How well do first-principles methods describe CuGa5Se8 (P-42m)?

Electronic dielectric constant: calculated: r²SCAN 7.75; r²SCAN shifted to the HSE06 gap 7.23 | expt.: 7 (polycrystal, 295 K, Sellmeier fit to ellipsometric refractive index)